Calculated properties

Within Stillinger-Weber (force field), monoclinic Cd5Se2Te3 (space group No. 8) is found to have an average volume per atom of 31 Å3/atom.
Within GFN1-xTB (tight binding), hexagonal AlB3N4 (space group No. 187) (at 6 GPa) is found to have an average volume per atom of 9 Å3/atom.
InGaBi2 (space group P3m1) was studied in DFT (PBEsol), where its average volume per atom equals 35 Å3/atom.
orthorhombic AgMo (space group No. 65) (-2.4% uniaxial strain along [100]) was studied in DFT (PBEsol), where its average volume per atom equals 16 Å3/atom.
Within DFT (PBEsol), trigonal Ga3N2As (space group No. 156) is found to have an average volume per atom of 15 Å3/atom.
Within SevenNet-0 (machine-learned potential), RhCo (space group P-3m1) is found to have an average volume per atom of 13 Å3/atom.
tetragonal Hf2GeSiO8 (space group No. 119) was studied in MACE-MPA-0 (machine-learned potential), where its average volume per atom equals 11 Å3/atom.
Within DFT (r2SCAN), LuAlGeO5 (space group Amm2) (at 6 GPa) is found to have an average volume per atom of 12 Å3/atom.
Fe7Pt8Ni (space group Cmmm) (at 4 GPa) was studied in EAM (force field), where its average volume per atom equals 13 Å3/atom.
tetragonal InCaRbP2 (space group No. 115) (-2.4% biaxial strain in the (001) plane) was studied in DFT (PBEsol), where its average volume per atom equals 32 Å3/atom.
tetragonal MoVN2 (space group No. 123) (at 3 GPa) was studied in DFT (PBE), where its average volume per atom equals 10 Å3/atom.
Within PET-OMAD-S (machine-learned potential), rock-salt CdTe is found to have an average volume per atom of 27 Å3/atom. Experiment gives CdTe (F-43m) a volume of 34.01 Å³/atom (diffraction).
beta-HgCu2I4 (+1.2% uniaxial strain along [110]) was studied in GFN1-xTB (tight binding), where its average volume per atom equals 34 Å3/atom. In experiments on unstrained HgCu2I4 (I-42m), the volume is 32.45 Å³/atom (diffraction).
Al2MnNi (space group P4/mmm) was studied in MACE-MPA-0 (machine-learned potential), where its average volume per atom equals 13 Å3/atom.
rhombohedral Bi2Se3 (space group No. 166) (at 6 GPa) was studied in MACE-MPA-0+D3(BJ) (machine-learned potential), where its average volume per atom equals 26 Å3/atom. In the lab, Bi2Se3 (R-3m) at ambient pressure shows a volume of 28.38 Å³/atom (diffraction).
trigonal Pb2Na5O6 (space group No. 162) was studied in DFT-LDA, where its average volume per atom equals 15 Å3/atom.
Within SevenNet-l3i5 (machine-learned potential), ilmenite-type GeMnO3 (space group R-3) (remark: not the ground state) is found to have an average volume per atom of 11 Å3/atom. Experiment gives GeMnO3 (Pbca) a volume of 12.20 Å³/atom (diffraction).
Within DFT-LDA, alpha-PbO (space group P4/nmm) (+0.75% biaxial strain in the (001) plane) is found to have an average volume per atom of 19 Å3/atom. Measurements on unstrained PbO (P4/nmm) find a volume of 19.67 Å³/atom (182 K, diffraction).
Within DFT (PBEsol), BaSb2O6 (space group P-31m) (-0.8% biaxial strain in the (0001) plane) is found to have an average volume per atom of 16 Å3/atom. Measurements on unstrained BaSb2O6 (P-31m) find a volume of 15.59 Å³/atom (294 K, diffraction).
Within PET-OMat-S (machine-learned potential), monoclinic CrMoSb4 (space group No. 3) (-2% biaxial strain in the (010) plane) is found to have an average volume per atom of 23 Å3/atom.
cubic Cr2MgO4 (space group No. 227) (-1.6% uniaxial strain along [111]) was studied in DFT (PBEsol) (remark: not the ground state), where its average volume per atom equals 10 Å3/atom. When unstrained Cr2MgO4 (Fd-3m) is measured, the volume is 10.32 Å³/atom (293 K, diffraction).
chalcopyrite GaCuSe2 (space group No. 122) was studied in optB88-vdW, where its average volume per atom equals 23 Å3/atom. Experiment gives GaCuSe2 (I-42d) a volume of 21.76 Å³/atom (293 K, diffraction).
Cu2InAlO4 (space group P-6m2) (at 4 GPa) was studied in DFT (PBEsol), where its average volume per atom equals 11 Å3/atom.
rhombohedral HfSiC2 (space group No. 160) was studied in DFT (PBEsol), where its average volume per atom equals 13 Å3/atom.
orthorhombic Sn8AuPd (space group No. 21) was studied in DFT (r2SCAN), where its average volume per atom equals 25 Å3/atom.
Within MACE-MPA-0 (machine-learned potential), monoclinic AlIn6As7 (space group No. 8) (-0.8% uniaxial strain along [100]) is found to have an average volume per atom of 29 Å3/atom.
rock-salt KCl (at 2 GPa) was studied in DFT (PBE), where its average volume per atom equals 29 Å3/atom. As measured, KCl (Fm-3m) at ambient pressure has a volume of 30.94 Å³/atom (diffraction).
trigonal OsTiSb (space group No. 157) was studied in DFT (PBEsol), where its average volume per atom equals 18 Å3/atom.
Within DFT (PBE), trigonal NbHf2O6 (space group No. 164) (-1.2% uniaxial strain along [0001]) is found to have an average volume per atom of 11 Å3/atom.
rhombohedral WMnF6 (space group No. 148) (+1.6% biaxial strain in the (0001) plane) was studied in PET-OMat-S (machine-learned potential), where its average volume per atom equals 17 Å3/atom.
Within DFT (PBEsol), TiPdAgSi (space group F-43m) is found to have an average volume per atom of 15 Å3/atom.
Within SevenNet-l3i5 (machine-learned potential), PtAgGa4 (space group P4/mmm) is found to have an average volume per atom of 20 Å3/atom.